| compound | space group | system | theory | remark | result | measured |
|---|---|---|---|---|---|---|
| PtPdTe2Se2 | P3m1 | - | DFT-PBEsol | - | near-Fermi-level density of states (DOS, window half-width ≈ 0.4 eV) 0.378 states/eV per atom | - |
| NiTi3Si4 | Pmc21 | - | DFT-PBE | - | near-Fermi-level density of states (DOS, window half-width ≈ 0.4 eV) 0.555 states/eV per atom | - |
| W5Ge3 | P63/mcm | (10-10) plane strained biaxially by +1% | DFT-PBE | - | near-Fermi-level density of states (DOS, window half-width ≈ 0.4 eV) 0.688 states/eV per atom | - |
| AlVTe4 | - | sheet | DFT-PBEsol | - | near-Fermi-level density of states (DOS, window half-width ≈ 0.4 eV) 0.560 states/eV per atom; largest single-site spin moment (m_max) 1.093 μB | - |
| Ni8CoPt3 | Pmmm | at the lattice parameters of Fe3CoNi8 | DFT-PBE | - | near-Fermi-level density of states (DOS, window half-width ≈ 0.4 eV) 1.340 states/eV per atom; spin polarization near the Fermi level -43.77 %; largest single-site spin moment (m_max) 1.667 μB | - |
| V2WMoS8 | P-6m2 | +0.75% biaxial strain in the (0001) plane | DFT (LDA) | - | near-Fermi-level density of states (DOS, window half-width ≈ 0.4 eV) 0.392 states/eV per atom; largest single-site spin moment (m_max) 0.000 μB | - |
| Pb3C2Ge | P21 | - | DFT-PBE | - | near-Fermi-level density of states (DOS, window half-width ≈ 0.4 eV) 0.223 states/eV per atom | - |
| CuZnTe2 | P4/mmm | - | DFT-PBEsol | - | near-Fermi-level density of states (DOS, window half-width ≈ 0.4 eV) 0.468 states/eV per atom | - |
| V2Pb3O7 | I4/mmm | - | DFT-PBE | - | near-Fermi-level density of states (DOS, window half-width ≈ 0.4 eV) 0.356 states/eV per atom | - |
| Hf2CN | Imma | - | DFT (LDA) | - | near-Fermi-level density of states (DOS, window half-width ≈ 0.4 eV) 0.215 states/eV per atom | - |
| TaWSe4 | Pmmn | -1% uniaxial strain along [001] | DFT-PBEsol | - | near-Fermi-level density of states (DOS, window half-width ≈ 0.4 eV) 0.446 states/eV per atom | - |
| AuMn | Pm-3m | at the lattice parameters of MnHg | DFT-PBE | - | near-Fermi-level density of states (DOS, window half-width ≈ 0.4 eV) 0.600 states/eV per atom; largest single-site spin moment (m_max) 4.043 μB | unstrained AuMn (CsCl type, tetragonally distorted at room temperature, P4/mmm): ordered moment = 4.6 μB (for Mn, extrapolated to 0 K) |
| B3NAs2 | P3m1 | on the lattice of B3NP2 | DFT (LDA) | - | near-Fermi-level density of states (DOS, window half-width ≈ 0.4 eV) 0.050 states/eV per atom | - |
| FeTi4S8 | C2/m | at a pressure of 5 GPa | LAK | - | near-Fermi-level density of states (DOS, window half-width ≈ 0.4 eV) 0.423 states/eV per atom | - |
| V7Ta3Ge6 | P-62m | - | DFT-PBE | - | near-Fermi-level density of states (DOS, window half-width ≈ 0.4 eV) 0.740 states/eV per atom | - |
| HgBa2Ca2Mn3O8 | P4/mmm | on the lattice of HgBa2Ca2Cu3O8 | DFT-PBEsol | - | near-Fermi-level density of states (DOS, window half-width ≈ 0.4 eV) 0.291 states/eV per atom; spin polarization near the Fermi level 24.39 %; largest single-site spin moment (m_max) 3.188 μB | - |
| Ru2Ba3O7 | I4/mmm | under uniaxial strain of +2% in the [001] direction | DFT-PBEsol | doubtful | near-Fermi-level density of states (DOS, window half-width ≈ 0.4 eV) 0.571 states/eV per atom; largest single-site spin moment (m_max) 0.661 μB; σ (uniaxial, tension positive) 2.952 GPa | - |
| VW3S8 | Pmm2 | - | r²SCAN+rVV10 | - | near-Fermi-level density of states (DOS, window half-width ≈ 0.4 eV) 0.221 states/eV per atom | - |
| BiMn | Cmcm | - | LAK | - | near-Fermi-level density of states (DOS, window half-width ≈ 0.4 eV) 0.360 states/eV per atom; spin polarization near the Fermi level 2.50 %; largest single-site spin moment (m_max) 3.867 μB | BiMn (P63/mmc): ordered moment = 3.9 μB (single crystal, for Mn, 5 K, single-crystal neutron diffraction) |
| Mo5ZrN6 | C2/m | (010) plane strained biaxially by +3% | SCAN | - | near-Fermi-level density of states (DOS, window half-width ≈ 0.4 eV) 0.414 states/eV per atom | - |
| W2SeO9 | P4/mmm | at a pressure of 3 GPa | DFT-r2SCAN | doubtful | near-Fermi-level density of states (DOS, window half-width ≈ 0.4 eV) 0.270 states/eV per atom | - |
| VNb2Ta3N6 | P-6 | - | DFT-PBEsol | - | near-Fermi-level density of states (DOS, window half-width ≈ 0.4 eV) 0.163 states/eV per atom | - |
| WHf3Se2Te6 | P3m1 | on the lattice of WMo3Se2Te6 | rev-vdW-DF2 | - | near-Fermi-level density of states (DOS, window half-width ≈ 0.4 eV) 0.620 states/eV per atom | - |
| TaTiC2 | P2/m | under uniaxial strain of +1.5% in the [001] direction | TPSS | - | near-Fermi-level density of states (DOS, window half-width ≈ 0.4 eV) 0.290 states/eV per atom | - |